DFT results

CdHgSeTe in R3m, No. 160
functional: PBE+D3(BJ)
remark: without LO-TO splitting
top optical phonon: 161 cm-1

α-SnO, +2.4% uniaxial deformation along [001]
functional: DFT-LDA
remark: without LO-TO splitting
top optical phonon: 473 cm-1

LiF in Fm-3m, -0.5% biaxial strain in the (001) plane
functional: DFT (PBE)
remark: without LO-TO splitting
top optical phonon: 286 cm-1
measured: unstrained LiF (Fm-3m): highest zone-centre phonon = 305.2 cm⁻¹

TaC in P$\bar{6}$m2, No. 187, at the lattice parameters of TaN
functional: DFT (PBEsol)
remark: without LO-TO splitting
top optical phonon: 599 cm-1

monoclinic InSe in C2/m, at 1.5 GPa
functional: r2SCAN+rVV10
remark: without LO-TO splitting
top optical phonon: 224 cm-1
measured: InSe (gamma (layered), R3m) at ambient pressure: highest zone-centre phonon = 227 cm⁻¹ (Raman)

TiNbSi$_{2}$ in Pmmm, No. 47, -3% uniaxial deformation along [010]
functional: DFT-LDA
remark: without LO-TO splitting
top optical phonon: 412 cm-1

alpha-quartz GeO$_{2}$
functional: DFT (PBE)
remark: without LO-TO splitting
top optical phonon: 882 cm-1
measured: highest zone-centre phonon = 960 cm⁻¹ (Raman)

Al2GaAs3 in I-4m2, +3% biaxial strain in the (110) plane
functional: DFT-LDA
remark: without LO-TO splitting
top optical phonon: 382 cm-1

WMo$_{2}$N$_{3}$ in P$\bar{6}$m2, No. 187
functional: DFT (PBEsol)
remark: without LO-TO splitting
top optical phonon: 635 cm-1

Ni$_{2}$HfSnO$_{6}$ in R3, No. 146
functional: PET-OMat-S (machine-learned potential)
remark: without LO-TO splitting
top optical phonon: 646 cm-1

TaFe$_{2}$B$_{4}$ in Immm, No. 71
functional: PET-OMat-S (machine-learned potential)
remark: without LO-TO splitting
top optical phonon: 810 cm-1

B2 HfOs, biaxially strained by -1% in the (111) plane
functional: rev-vdW-DF2
remark: without LO-TO splitting
top optical phonon: 161 cm-1

TaW in Cmmm, -3.6% biaxial strain in the (100) plane
functional: CHGNet 0.3.0 (machine-learned potential)
remark: without LO-TO splitting
top optical phonon: 111 cm-1

AgCuPtSn in F-43m
functional: PET-OMat-S (machine-learned potential)
remark: without LO-TO splitting
top optical phonon: 151 cm-1

SnPtS$_{4}$ in P2/m, No. 10, pressurized to 4 GPa
functional: PBE+D3(BJ)
remark: without LO-TO splitting
top optical phonon: 348 cm-1

MnHgS$_{2}$ in P$\bar{4}$m2, No. 115
functional: PET-OMat-S (machine-learned potential)
remark: not the ground state; without LO-TO splitting
top optical phonon: 269 cm-1

Bi$_{2}$Te$_{3}$ in R$\bar{3}$m, No. 166
functional: GFN1-xTB (tight binding)
remark: without LO-TO splitting
top optical phonon: 176 cm-1
measured: highest zone-centre phonon = 138.7 cm⁻¹ (rhombohedral tetradymite-type, single crystal, 15 K, polarized Raman)

half-Heusler MgCuSb in F$\bar{4}$3m, No. 216, biaxially strained by -0.75% in the (001) plane
functional: AM05
remark: without LO-TO splitting
top optical phonon: 226 cm-1

SiC in R-3m
functional: MEAM (force field)
remark: without LO-TO splitting
top optical phonon: 1522 cm-1
measured: SiC (3C (zinc blende), F-43m): highest zone-centre phonon = 797.5 cm⁻¹ (292 K, FTIR reflectance)

In2GaAs3 in P3m1, +4.5% biaxial strain in the (0001) plane
functional: DFT (PBE)
remark: without LO-TO splitting
top optical phonon: 247 cm-1

2H-WTe$_{2}$
functional: optB88-vdW
remark: without LO-TO splitting
top optical phonon: 232 cm-1

GaAlPBi in Pmm2, No. 25
functional: PET-OMat-S (machine-learned potential)
remark: without LO-TO splitting
top optical phonon: 369 cm-1

CoSnSb$_{2}$ in R3m, No. 160
functional: PET-OMat-S (machine-learned potential)
remark: without LO-TO splitting
top optical phonon: 227 cm-1

WMoS$_{2}$Se$_{2}$ in P$\bar{6}$m2, No. 187, +2% [1$\bar{1}$00] uniaxial strain, lateral dimensions fixed
functional: PET-OMat-S+D3(BJ) (machine-learned potential)
remark: without LO-TO splitting
top optical phonon: 416 cm-1

Si5Ge3 in P-43m, at 0.5 GPa
functional: PET-MAD-S 1.6 (machine-learned potential)
remark: without LO-TO splitting
top optical phonon: 470 cm-1

PTaO4 in Cmmm
functional: MACE-MPA-0+D3(BJ) (machine-learned potential)
remark: without LO-TO splitting
top optical phonon: 622 cm-1

Li$_{3}$Co$_{2}$NbO$_{6}$ in C2/m, No. 12
functional: MACE-MPA-0 (machine-learned potential)
remark: without LO-TO splitting
top optical phonon: 623 cm-1

TiWC in P3m1, No. 156
functional: RPBE
remark: without LO-TO splitting
top optical phonon: 664 cm-1

BaPbHf2O6 in Cm
functional: DFT (PBEsol)
remark: doubtful: it relaxed to a cell whose proportions differ from the given one's by over 8%; without LO-TO splitting
top optical phonon: 737 cm-1

NiAg$_{3}$ in P4/mmm, No. 123
functional: EAM (force field)
remark: without LO-TO splitting
top optical phonon: 207 cm-1

PtNi3GeSi3 in Pm
functional: PET-OMat-S (machine-learned potential)
remark: without LO-TO splitting
top optical phonon: 384 cm-1

ordered W$_{0.75}$Mo$_{0.25}$O$_{3}$ in P4, No. 75
functional: SevenNet-l3i5 (machine-learned potential)
remark: without LO-TO splitting
top optical phonon: 1006 cm-1